DFT results

DFT-PBEsol gives wurtzite zinc(II) selenide [P63mc, no. 186] a mean atomic volume of 22.4 Å^3/atom. Experimentally, it has a volume of 22.39 Å³/atom (diffraction).
DFT-r2SCAN predicts that B11 ZrAg (uniaxial strain ε = +2.4% along [110]) has a mean atomic volume of 20.2 Å^3/atom. As measured, unstrained ZrAg (P4/nmm) has a volume of 19.85 Å³/atom (diffraction).
WC predicts that CrB-type nickel monoboride has a mean atomic volume of 7.9 Å^3/atom. In experiments on it, the volume is 8.02 Å³/atom (diffraction).
DFT-PBEsol gives hexagonal niobium(IV) carbide (NbC) [P-6m2, no. 187] a mean atomic volume of 11.3 Å^3/atom. Experimentally, NbC (Fm-3m) has a volume of 11.16 Å³/atom (diffraction).
PET-MAD-S 1.6 (machine-learned potential) gives vacancy-ordered double perovskite cesium hexachlorotellurate a mean atomic volume of 32.6 Å^3/atom. Experiment gives it a volume of 31.69 Å³/atom (diffraction).
DFT-PBE gives B1 lithium bromide a mean atomic volume of 20.9 Å^3/atom. In experiments on it, the volume is 20.81 Å³/atom (diffraction).
DFT-PBEsol gives rhombohedral PtRh [R-3m, no. 166] a mean atomic volume of 14.3 Å^3/atom.
optB88-vdW predicts that trigonal RhCuAl2 [P3m1, no. 156] has a mean atomic volume of 14.4 Å^3/atom.
PET-MAD-S 1.6 (machine-learned potential) predicts that Heusler LiPd2Ge has a mean atomic volume of 13.7 Å^3/atom.
PBEsol+U gives LaCuO2 [C2/m] a mean atomic volume of 17.9 Å^3/atom. As measured, LaCuO2 (R-3m) has a volume of 18.10 Å³/atom (diffraction).
DFT-PBE gives B2 TiRu (at 9 GPa) a mean atomic volume of 14.1 Å^3/atom. As measured, TiRu (Pm-3m) at ambient pressure has a volume of 14.47 Å³/atom (diffraction).
DFT-PBEsol predicts that cubic ordered Mg0.25Cd0.75Te [P-43m, no. 215] has a mean atomic volume of 34.0 Å^3/atom.
DFT-PBEsol gives nickeline (nickel arsenide) (uniaxial strain ε = +0.75% along [0001]) a mean atomic volume of 13.9 Å^3/atom. Measurements on unstrained NiAs (P63/mmc) find a volume of 14.07 Å³/atom (diffraction).
SevenNet-l3i5 (machine-learned potential) predicts that hexagonal elemental mercury (Hg) [P6/mmm, no. 191] (remark: doubtful: it relaxed to a cell whose proportions differ from the given one's by over 8%) has a mean atomic volume of 30.2 Å^3/atom. In experiments on Hg (P21/c), the volume is 45.13 Å³/atom (diffraction).
PW91 predicts that NiAs-type SnCu (uniaxial strain ε = +1% along [0001]) has a mean atomic volume of 19.6 Å^3/atom. Experimentally, unstrained SnCu (P63/mmc) has a volume of 19.33 Å³/atom (diffraction).
PET-OMAD-S (machine-learned potential) predicts that tetragonal TiTaNbAl5 [P4/mmm, no. 123] has a mean atomic volume of 16.0 Å^3/atom.
DFT-PBEsol predicts that alpha-KHF2 [I4/mcm] (at 8 GPa) has a mean atomic volume of 11.2 Å^3/atom. As measured, KHF2 (I4/mcm) at ambient pressure has a volume of 13.68 Å³/atom (diffraction).
PET-OMat-S (machine-learned potential) predicts that tetragonal MoPdSi2 [P4/mmm, no. 123] has a mean atomic volume of 14.2 Å^3/atom.
DFT-r2SCAN gives Pb2SSe [P3m1] a mean atomic volume of 29.1 Å^3/atom.
PET-OMAD-S (machine-learned potential) predicts that hexagonal LiO [P63/mmc] has a mean atomic volume of 8.0 Å^3/atom. Experimentally, LiO (P63/mmc) has a volume of 8.37 Å³/atom (diffraction).
DFT-PBEsol gives tetragonal SrAgTeF [P4/nmm, no. 129] a mean atomic volume of 21.8 Å^3/atom.
DFT-PBEsol predicts that β-HGaO2 [Pmn21] has a mean atomic volume of 7.8 Å^3/atom. When HGaO2 (Pnma) is measured, the volume is 8.22 Å³/atom (293 K, diffraction).
DFT-PBEsol gives cubic Ru3Mo [Pm-3m, no. 221] a mean atomic volume of 13.8 Å^3/atom.
PBE+D4 predicts that wurtzite InN [P63mc] (+1.5% biaxial strain in the (0001) plane) has a mean atomic volume of 16.2 Å^3/atom. As measured, unstrained InN (P63mc) has a volume of 15.39 Å³/atom (diffraction).
DFT-PBEsol predicts that cubic ordered Zr0.75Ti0.25NiSn [P-43m, no. 215] has a mean atomic volume of 18.2 Å^3/atom.
optB88-vdW predicts that B1 zirconium mononitride has a mean atomic volume of 12.1 Å^3/atom. Measurements on it find a volume of 11.99 Å³/atom (diffraction).
PET-OMAD-S (machine-learned potential) gives MgS [F-43m] a mean atomic volume of 22.5 Å^3/atom. As measured, MgS (Fm-3m) has a volume of 17.61 Å³/atom (diffraction).
DFT-PBE gives galena (lead sulphide) [Fm-3m, no. 225] a mean atomic volume of 27.6 Å^3/atom. In experiments on it, the volume is 25.98 Å³/atom (200 K, diffraction).
DFT (LDA) gives rocksalt calcium sulphide [Fm-3m, no. 225] ((001) plane strained biaxially by -1.5%) a mean atomic volume of 21.0 Å^3/atom. In the lab, unstrained CaS (Fm-3m) shows a volume of 23.03 Å³/atom (diffraction).
DFT-PBEsol gives B3 beryllium sulphide (at 12 GPa) a mean atomic volume of 12.9 Å^3/atom.
DFT-PBEsol predicts that rhombohedral NaNbN2 [R-3m, no. 166] has a mean atomic volume of 11.8 Å^3/atom.
DFT-PBEsol gives KLaS2 [R-3m] a mean atomic volume of 28.2 Å^3/atom. In experiments on it, the volume is 28.79 Å³/atom (300 K, diffraction).